Calculated properties

At the Boltzmann equation in PET-MAD, on a structure that the potential relaxed and DFT didn't level, RuTe2 (Pa-3) (temperature: 300) shows a wave-like tunneling fraction of κL at 300 K from the Boltzmann transport equation with a machine learning potential of 1.70 %, a fractional four-phonon scattering rate Γ4/Γ_tot of heat-carrying phonons at 300 K from the Boltzmann transport equation (BTE) using an ML interatomic potential of 7.4 %, a Λ at κ_cum/κL = 0.5 (MLP-based phonon BTE, 300 K) of 51.1 nm, a κL along a at 300 K (MLIP, BTE) of 13.65 W m-1 K-1, a lattice contribution to the thermal conductivity along b at 300 K (Boltzmann transport, ML interatomic potential) of 13.65 W m-1 K-1 and a c-axis κ_lat at 300 K from Boltzmann transport with a machine-learned force field of 13.65 W m-1 K-1. According to DFT (r2SCAN), Pd4ZnAl3(110) (P4/mmm, no. 123) has a WF of 4.80 eV. According to r²SCAN+rVV10, InGaSe3(010) (Cm, no. 8) has a surface energy of 0.50 J/m^2. At the DFT (r2SCAN) level, TaRe2B (Pnma, no. 62) shows a total magnetic moment per atom of 0.00 μB/atom. According to r²SCANh, of the electrons alone, at long wavelengths, Al2Zr5O13 (P2/m, no. 10) has a birefringence δ of 0.390 and a n of 1.701. At the DFT (r2SCAN) level, Be5PtTe6 (P4_2/mmc, no. 131) shows a Debye-averaged speed of sound of 2.56 km s⁻¹, a maximum speed of sound in any direction of 4.61 km s⁻¹, a slowest speed of sound in any crystal direction of 2.09 km s⁻¹, a longitudinal acoustic impedance of the polycrystalline aggregate of 25.2 MRayl and a κ_min (Cahill, 300 K) of 0.57 W m-1 K-1. At the hybrid DFT (HSE06) level, Tl2Hg3S4 (C2/c) shows a calculated direct gap Eg^dir of 2.38 eV. At the r²SCAN with independent particles and HSE06's gap, at long wavelengths level, Ga2Se3 (Cmc21) shows an IPA birefringence Δn(0) in the static limit of 0.166 and a static refractive index in the independent-particle approximation of 2.74. Experiment gives Ga2Se3 (F-43m) a refractive index of 2.7 (Wemple-DiDomenico fit to the index from reflectance below the gap).